DFT results

orthorhombic Rb4Ge(P2Se6)2 [No. 29]
functional: rVV10
calculated band gap E_g: 1.00 eV
expt.: Rb4Ge(P2Se6)2 (orthorhombic): band gap = 2.0 eV

jamesonite Pb4FeSb6S14
functional: rev-vdW-DF2
calculated minimum direct energy gap: 0.33 eV

zircon-type TbPO4
functional: PBE+D3
electronic part of the relative permittivity (ε_el): 3.31

C15 ScAl2
functional: vdW-DF2
cell parameter a: 7.628 angstrom
expt.: a = 7.58 Å (powder XRD)

LiYF4 [I41/a]
functional: vdW-DF-cx
bulk modulus B_0: 82 GPa
expt.: bulk modulus = 81 GPa

monoclinic titanium sulfide (TiS3) [No. 11], structure relaxed with r2SCAN+rVV10
functional: HSE06
calculated band gap E_g: 1.09 eV
expt.: band gap = 1.3 eV

orthorhombic CuSCN [No. 61], using the r²SCAN-relaxed structure
functional: r2SCAN with independent particles and HSE06's gap, where absorption reaches 1 per μm
remark: by direct transitions alone, 0.25 eV above the indirect gap
calculated optical bandgap: 3.92 eV
expt.: CuSCN (phase not stated): band gap = 3.4 eV (p-type)

tetragonal barium manganese antimonide (BaMn2Sb2) [No. 139]
functional: rev-vdW-DF2
cell parameter a: 4.336 angstrom
c: 13.994 angstrom
expt.: a = 4.397, c = 14.33 Å (tetragonal ThCr2Si2-type, single crystal, 300 K, single-crystal XRD)

monoclinic Ag7PbP3S12 [No. 14]
functional: HSEsol
remark: it relaxed far from the starting structure
calculated minimum direct energy gap: 2.75 eV

orthorhombic calcium tantalum oxide (CaTa2O6) [No. 62]
functional: r2SCAN
electronic part of the relative permittivity (ε_el): 4.56

Ti2AlN MAX phase
functional: revPBE+D3
cell parameter a: 2.936 angstrom
c: 13.412 angstrom
expt.: a = 2.989, c = 13.615 Å (powder, XRD)

1:2 ordered perovskite Ba3MgTa2O9
functional: B3LYP
electronic part of the relative permittivity (ε_el): 4.02

orthorhombic La4FeSb2Se10 [No. 57]
functional: BLYP
ΔH_f: -1.25 eV/atom

orthorhombic indium iodide (InI) [No. 63]
functional: r2SCAN+D3
ε(0): 46.3
expt.: static permittivity = 25.7

tetragonal La10OSe14 [No. 142], structure relaxed with r2SCAN+rVV10
functional: HSE06
calculated band gap E_g: 2.28 eV

La3Si2 [P4/mbm]
functional: PBEsol
cell parameter a: 7.832 angstrom
c: 4.365 angstrom
expt.: a = 7.87, c = 4.5 Å